Simulation summary

In2SeS (space group R3m) was studied in PET-MAD-S 1.6+D3(BJ) (machine-learned potential), where its formation energy from the elements equals -0.7 eV atom⁻¹.

Nb3ReS4Se4 (space group P3m1) was studied in r²SCAN+D3(BJ), where its volume per atom equals 20 Å³ per atom.

Within PBEsol, Co4GaGe3 (space group R3) ((11-20) biaxial strain, ε∥ = +2%, ε⊥ = 0) is found to have a density of states within about 0.2 eV of the Fermi energy of 0.716 states/eV per atom, a spin polarization near the Fermi level of -56.37 %, a largest atomic spin magnetic moment of 0.287 μB and an avg. in-plane stress (+ = tension) of 7.556 GPa.

Within PBE, a 2D form of TiS2 is found to have an electron affinity (EA) of 5.8 eV.

Within PBE, Y2O3 (space group R-3c) (-1.5% (0001) biaxial strain) is found to have a volume per atom of 15 Å³ per atom. As measured, unstrained Y2O3 (Ia-3) has a volume of 14.91 Å³/atom (diffraction).

Pb2SeTe (space group Imma) was studied in GFN1-xTB (tight binding), where its ΔE relative to the R-3m configuration equals 26.94 meV/atom.

Mn2FeNi (space group P4/mmm) (+1.5% (100) biaxial strain) was studied in PET-MAD-S 1.6 (machine-learned potential), where its volume per atom equals 10 Å³ per atom.

Within PBE, KTiSSe (space group Pmm2) is found to have a density of states within about 0.2 eV of the Fermi energy of 0.567 states/eV per atom, an average Fermi velocity of 1.233 10⁵ m/s, a spin polarization near the Fermi level of 93.27 % and a largest atomic spin magnetic moment of 1.188 μB.

Within PBEsol, SnSi3O8 (space group C2/m) (-1% biaxial strain in the (010) plane) is found to have a theoretical smallest valence-to-conduction band gap at the same k-point of 3.430 eV.

BiInO2S (space group I4mm) was studied in r2SCAN (remark: doubtful), where its harmonic mean of the directional hole effective masses equals 0.989 m_0.

InGaTeSe (space group Ima2) (uniaxially strained by +2% along [100]) was studied in PBEsol, where its volume per atom equals 27 Å³ per atom.

TiVN2 (space group R-3m) was studied in WC, where its density of states within about 0.2 eV of the Fermi energy equals 0.556 states/eV per atom and its average Fermi velocity equals 4.628 10⁵ m/s.

tetragonal Ruddlesden-Popper Sr3Hf2O7 (under 5 GPa pressure) was studied in PBE, where its volume change equals -3.353 %.

Within PBEsol, In2GaAlN4 (space group P3m1) (+2.4% uniaxial strain along [0001]) is found to have a theoretical smallest valence-to-conduction band gap at the same k-point of 0.231 eV.

Within PET-OMAD-S (machine-learned potential), Sc3InAl2N6 (space group P3m1) is found to have a minimum optical phonon frequency ω_min at the Γ point (imaginary modes negative) of 90.62 cm-1.

Within r²SCAN+rVV10, BN (space group P-6m2) is found to have a total energy with respect to the P63/mmc structure of -2.74 meV/atom.

Within r²SCAN+rVV10, Cd3MgCu2O6 (space group P31m) is found to have a density of states within about 0.4 eV of the Fermi energy of 0.361 states/eV per atom, a spin polarization near the Fermi level of -91.51 % and a largest atomic spin magnetic moment of 0.632 μB.

Within PBEsol, ScY2N3 (space group P-3m1) is found to have a bulk elastic modulus of 181 GPa.

rocksalt CsI was studied in LAK, where its harmonic mean of the directional hole effective masses equals 1.247 m_0.

TiSiC2 (space group P3m1) was studied in MACE-MPA-0 (machine-learned potential), where its formation energy from the elements equals -0.2 eV atom⁻¹.

Within PBE+U, Ag2FeO2F (space group C2/m) is found to have a magnetic moment of 0.0 μB per atom.

LaTiAl4 (space group P6/mmm) (+4.5% strain along the [11-20] axis, no transverse cell relaxation) was studied in PBEsol, where its mean nearest-neighbor separation equals 2.760 angstrom, its shortest center-to-vertex distance in the Al coordination polyhedron equals 2.595 angstrom and its longest Al–neighbour distance in the first coordination sphere equals 3.330 angstrom.

Zn2SeTe (space group P-4m2) was studied in PBEsol (remark: doubtful: it includes the strain energy of another functional's geometry), where its formation energy from the elements equals -0.5 eV atom⁻¹.

CrTiNbN3 (space group P3m1) was studied in PBEsol (remark: doubtful), where its formation energy from the elements equals -1.1 eV atom⁻¹.